DFT results

When VFe2Si (Fm-3m) is measured, the volume is 11.15 Å³/atom (diffraction).
Q: What does r2SCAN give for Heusler VFe2Si?
A: The cell volume per atom is 11 Å³ per atom.

Task: estimate the r2SCAN result for ZrYN2 (R-3m).
Answer: cell volume per atom 13 Å³ per atom

In experiments on LaInO3 (Pnma), the volume is 13.97 Å³/atom (295 K, diffraction).
Q: What does r2SCAN give for orthorhombic lanthanum indate (Pnma)?
A: The cell volume per atom is 14 Å³ per atom.

In experiments on AlTaO4 (C2/m), the volume is 11.73 Å³/atom (diffraction).
Task: estimate the r2SCAN result for aluminium tantalate (AlTaO4) (C2/m).
Answer: cell volume per atom 12 Å³ per atom

Task: estimate the r2SCAN result for SnY2 (Pnma).
Answer: cell volume per atom 28 Å³ per atom

As measured, BiNbO4 (Pnna) has a volume of 13.83 Å³/atom (diffraction).
Q: What does r2SCAN give for bismuth niobate (BiNbO4) (Pnna)?
A: The cell volume per atom is 14 Å³ per atom.

In the lab, Ba3V2O8 (R-3m) shows a volume of 15.70 Å³/atom (diffraction).
Task: estimate the r2SCAN result for palmierite-type barium orthovanadate.
Answer: cell volume per atom 16 Å³ per atom

Measurements on BaZr(BO3)2 (R3c) find a volume of 13.07 Å³/atom (diffraction).
Task: estimate the r2SCAN result for BaZr(BO3)2 (R-3).
Answer: cell volume per atom 13 Å³ per atom